Calculated properties

Eu [P63/mmc, hexagonal] by PBEsol → ⟨vF⟩ 2.407 10⁵ m/s, spin polarization around the Fermi energy 39.20 %, GH 12.18 GPa, Young's modulus (Voigt–Reuss–Hill average) 29.14 GPa, single-crystal elastic constant C11 31.95 GPa, single-crystal elastic constant C12 10.72 GPa [experiment: Eu (Im-3m): Young's modulus = 18.2 GPa (CRC handbook value); Eu (bcc, Im-3m): shear modulus = 7.8 GPa (300 K)]
Ge2CdBr6 [P-31m, trigonal] by rev-vdW-DF2 → ΔHf -0.90 eV/atom
InCuBa2O3S [P4/nmm, tetragonal] by MACE-MPA-0 (machine-learned potential) (remark: without LO-TO splitting) → maximum zone-center phonon frequency (no LO-TO splitting) 530 cm⁻¹
AlIn2Se3 [P1], +2.4% uniaxial strain along [010] by HSE06+D3 → computed direct band gap 1.620 eV, E(ε) − E(0) 3.342 meV per atom, uniaxial stress (+ tensile, − compressive) 1.571 GPa
Tl3AsS3 [R3m, rhombohedral], biaxially strained by -0.8% in the (0001) plane by SevenNet-0 (machine-learned potential) (remark: doubtful: it relaxed to a cell whose proportions differ from the given one's by over 8%) → volume per atom 29.2 Å3/atom [experiment: unstrained Tl3AsS3 (R3m): volume = 26.41 Å³/atom (diffraction)]
Al2NP [R3m, rhombohedral], under 4 GPa pressure by WC → volume per atom 14.5 Å3/atom
Mg2C [Fm-3m, cubic], biaxially strained by -0.75% in the (001) plane by r2SCAN (remark: doubtful) → CBM effective mass 0.27 m₀
Hg2Mg2SSe3 [P3m1, trigonal] by PBEsol → computed band gap 0.15 eV
Al3Ga4PAs6 [R3m, rhombohedral] by PBEsol → ΔHf -0.38 eV/atom
Ti7Nb6 [R-3m] by r2SCAN → near-Fermi-level density of states (DOS, window half-width ≈ 0.4 eV) 1.540 states/eV per atom
Co3V [P63/mmc, hexagonal], biaxially strained by -1.5% in the (0001) plane by r2SCAN → E(ε) − E(0) 9.538 meV per atom, half-trace of the in-plane stress tensor (compression negative) -10.11 GPa
InAlGa2Mn2 [Amm2, orthorhombic] by BEEF-vdW → near-Fermi-level density of states (DOS, window half-width ≈ 0.4 eV) 0.563 states/eV per atom, spin polarization around the Fermi energy -13.40 %, maximum local spin moment 1.707 μB
PdIrSi [P4/nmm, tetragonal] by LDA → ΔHf -0.39 eV/atom
D019 GaFe3 [P63/mmc, hexagonal], parallel (FM) spin order by TM → net magnetization 1.66 μB per atom
Ti3ZrB2 [P-1, triclinic], biaxially strained by +1.5% in the (100) plane by r2SCAN → volume per atom 14.3 Å3/atom
half-Heusler YNiBi [F-43m], +2% biaxial strain in the (001) plane by optB88-vdW → volume per atom 23.4 Å3/atom
CdAg2SiS4 [Pmn21, orthorhombic] by r2SCAN → CBM effective mass 0.22 m₀
CuTi4Al5 [P4/mmm] by PBEsol → near-Fermi-level density of states (DOS, window half-width ≈ 0.2 eV) 0.741 states/eV per atom
SiTe [Cmc21, orthorhombic], under uniaxial strain of +1.5% in the [001] direction, other dimensions fixed by SCAN0 → computed band gap 1.69 eV [experiment: unstrained SiTe (amorphous): optical gap = 1.24 eV (mobility edge to mobility edge transition, pump-probe reflectivity)]
Rb2LiAlH6 [Fm-3m] by PBEsol → hole effective mass (harmonic mean over directions) 0.601 m₀, GH 21.53 GPa, Young's modulus (Voigt–Reuss–Hill average) 52.29 GPa, ν (Hill average) 0.214, longitudinal acoustic velocity (polycrystalline average) 4.629 km s⁻¹
Cu2Pd4YSi [R-3m, rhombohedral], biaxially strained by -0.75% in the (0001) plane by PET-OMat-S (machine-learned potential) → E(ε) − E(0) 1.037 meV per atom, half-trace of the in-plane stress tensor (compression negative) -1.407 GPa
C7H8N4S [P21, monoclinic] by rVV10 → ΔHf -0.07 eV/atom
Fe5Si [P-3m1, trigonal], biaxially strained by -1% in the (0001) plane by WC → volume per atom 10.6 Å3/atom
PtNbSe2Te2 [P-3m1, trigonal] by r2SCAN+rVV10 → volume per atom 24.5 Å3/atom